Within rev-vdW-DF2, 1T-chromium diselenide (-0.75% biaxial strain in the (0001) plane) is found to have a N(E) within ~0.2 eV of E_F of 0.579 states/eV per atom, a Fermi-surface average of v_F of 3.648 10⁵ m/s, a DOS spin polarization near E_F of 71.85 %, a max. atomic spin moment m_s of 2.459 Bohr magnetons, a strain energy E_s of 0.937 meV atom⁻¹ and an average in-plane normal stress (+ tensile, − compressive) of -0.892 GPa.
Within r²SCAN, monoclinic La₂PtAuAl₆ intermetallic (space group Cm, no. 8) (remark: doubtful) is found to have a N(E) within ~0.2 eV of E_F of 0.344 states/eV per atom.
trigonal FeBr₂ (iron dibromide) (space group P3̄m1, no. 164) (on the lattice of FeCl2) was studied in PW91, where its N(E) within ~0.2 eV of E_F equals 0.684 states/eV per atom, its Fermi-surface average of v_F equals 1.651 10⁵ m/s, its DOS spin polarization near E_F equals -99.99 % and its max. atomic spin moment m_s equals 3.492 Bohr magnetons. Experiment gives unstrained FeBr2 (CdI2-type, P-3m1) an ordered moment of 4.4 μB (for Fe).
Within PBEsol, Fe2NiSi (space group F-43m) (at 10 GPa) is found to have a N(E) within ~0.2 eV of E_F of 1.020 states/eV per atom, a Fermi-surface average of v_F of 2.704 10⁵ m/s, a DOS spin polarization near E_F of -50.15 % and a max. atomic spin moment m_s of 2.384 Bohr magnetons.
Within PBE, Ca3VCAs2 (space group P-6m2) (remark: doubtful: the run may have ended in a false, metastable or unconverged electronic or spin state) is found to have a N(E) within ~0.2 eV of E_F of 0.941 states/eV per atom and a max. atomic spin moment m_s of 0.000 Bohr magnetons.
Within LDA, 1T-vanadium(IV) telluride (space group P3̄m1, no. 164) is found to have a N(E) within ~0.2 eV of E_F of 0.849 states/eV per atom, a Fermi-surface average of v_F of 3.039 10⁵ m/s and a max. atomic spin moment m_s of 0.000 Bohr magnetons.
Within rev-vdW-DF2, monoclinic SnGe₃Te₄ (space group Pm, no. 6) (-3% biaxial strain in the (001) plane) (remark: doubtful) is found to have a N(E) within ~0.2 eV of E_F of 0.097 states/eV per atom.
Within PBEsol, cubic NiIn₂ intermetallic (space group Fm3̄m, no. 225) is found to have a N(E) within ~0.2 eV of E_F of 0.438 states/eV per atom, a Fermi-surface average of v_F of 9.775 10⁵ m/s, a polycrystalline shear modulus in the Voigt-Reuss-Hill approximation of 40.16 GPa, a Hill-averaged Young's modulus of 105.3 GPa, an elastic stiffness constant C11 of 153.6 GPa and an elastic stiffness constant C12 of 62.85 GPa.
rhombohedral magnesium ruthenium oxide (MgRuO₃) (space group R3̄, no. 148) was studied in LDA, where its N(E) within ~0.2 eV of E_F equals 0.896 states/eV per atom, its DOS spin polarization near E_F equals 9.50 % and its max. atomic spin moment m_s equals 0.253 Bohr magnetons.
cubic cesium thallium fluoride (CsTlF₃) (space group Pm3̄m, no. 221) was studied in r²SCAN, where its N(E) within ~0.2 eV of E_F equals 0.191 states/eV per atom.
As2S2Te (space group I41md) (on the lattice of Ga2S2Te) was studied in r²SCAN, where its N(E) within ~0.2 eV of E_F equals 0.361 states/eV per atom.
Within r²SCAN, tetragonal Nb₂CN (space group P4/mmm, no. 123) (+1% biaxial strain in the (001) plane, other dimensions held) is found to have a N(E) within ~0.2 eV of E_F of 0.437 states/eV per atom, a Fermi-surface average of v_F of 8.048 10⁵ m/s and an average in-plane normal stress (+ tensile, − compressive) of 7.367 GPa.
Within PBEsol, monoclinic CoNi₃Ge₂Si₂ (space group Pm, no. 6) (+2.25% shear strain between [001] and [010]) is found to have a N(E) within ~0.2 eV of E_F of 0.286 states/eV per atom, a strain energy E_s of 2.116 meV atom⁻¹ and a σ_shear of 2.437 GPa.
cubic AlCNi₃ (space group Pm3̄m, no. 221) was studied in PBEsol, where its N(E) within ~0.2 eV of E_F equals 0.411 states/eV per atom.
TaNb2VN4 (space group R3m) (at 3 GPa) was studied in SCAN, where its N(E) within ~0.2 eV of E_F equals 0.583 states/eV per atom.
tetragonal Fe₅PtNi₄ intermetallic (space group P4/mmm, no. 123) was studied in LDA, where its N(E) within ~0.2 eV of E_F equals 0.753 states/eV per atom, its DOS spin polarization near E_F equals -34.14 % and its max. atomic spin moment m_s equals 2.521 Bohr magnetons.
cubic HfN (hafnium(III) nitride) (space group Fm3̄m, no. 225) (on the lattice of TiN) was studied in PBE, where its N(E) within ~0.2 eV of E_F equals 0.246 states/eV per atom and its Fermi-surface average of v_F equals 12.79 10⁵ m/s.
Within PBE, HfWS5 (space group I4mm) (at 1 GPa) is found to have a N(E) within ~0.2 eV of E_F of 0.472 states/eV per atom.
Within revPBE, CoPt2NiAl4 (space group Pm) is found to have a N(E) within ~0.2 eV of E_F of 0.424 states/eV per atom.
Within r²SCAN, monoclinic TiNbGe₂Si₂ (space group C2, no. 5) (-0.8% biaxial strain in the (100) plane) is found to have a N(E) within ~0.2 eV of E_F of 0.268 states/eV per atom.
Within PBEsol, CuAuGe2 (space group Pmn21) (on the lattice of IrAuGe2) is found to have a N(E) within ~0.2 eV of E_F of 0.381 states/eV per atom.
Within revPBE, monoclinic palladium cobalt silicide (PdCo₃Si₄) (space group Pm, no. 6) is found to have a N(E) within ~0.2 eV of E_F of 0.417 states/eV per atom.
Within revPBE, tetragonal strontium cobalt manganese oxide (Sr₂CoMnO₅) (space group P4/mmm, no. 123) (+1.2% uniaxial strain along [001]) is found to have a N(E) within ~0.2 eV of E_F of 0.657 states/eV per atom, a DOS spin polarization near E_F of -72.39 %, a max. atomic spin moment m_s of 3.163 Bohr magnetons, a strain energy E_s of 1.163 meV atom⁻¹ and a uniaxial stress (tension positive) of 2.167 GPa.
Within PBEsol, trigonal titanium niobium nitride (Ti₂NbN₃) (space group P3̄m1, no. 164) is found to have a N(E) within ~0.2 eV of E_F of 0.454 states/eV per atom.
Within SCAN, monoclinic AuCo₄Al₅ intermetallic (space group Cm, no. 8) is found to have a N(E) within ~0.2 eV of E_F of 0.442 states/eV per atom, a DOS spin polarization near E_F of -22.16 % and a max. atomic spin moment m_s of 1.418 Bohr magnetons.
Within PBE, AuGaO2 (space group P63/mmc) (remark: doubtful) is found to have a N(E) within ~0.2 eV of E_F of 0.051 states/eV per atom.
Within PBEsol, cubic vanadium aluminum arsenide (V₆AlAs) (space group Pm3̄, no. 200) is found to have a N(E) within ~0.2 eV of E_F of 1.464 states/eV per atom.
tetragonal copper cadmium nitride (Cu₂Cd₂N) (space group P4/mmm, no. 123) was studied in LDA (VWN), where its N(E) within ~0.2 eV of E_F equals 0.357 states/eV per atom.
Within RPBE, orthorhombic AuAg₂Bi₂ intermetallic (space group Cmce, no. 64) is found to have a N(E) within ~0.2 eV of E_F of 0.434 states/eV per atom.
rhombohedral Hf₅C₂N₃ (space group R3̄m, no. 166) was studied in rVV10, where its N(E) within ~0.2 eV of E_F equals 0.222 states/eV per atom.
Within PBE+D3, orthorhombic BP₂N (space group Pmm2, no. 25) is found to have a N(E) within ~0.2 eV of E_F of 0.202 states/eV per atom and a Fermi-surface average of v_F of 6.259 10⁵ m/s.
β1-NiZn (+1% uniaxial strain along [110]) was studied in PBEsol, where its N(E) within ~0.2 eV of E_F equals 0.317 states/eV per atom.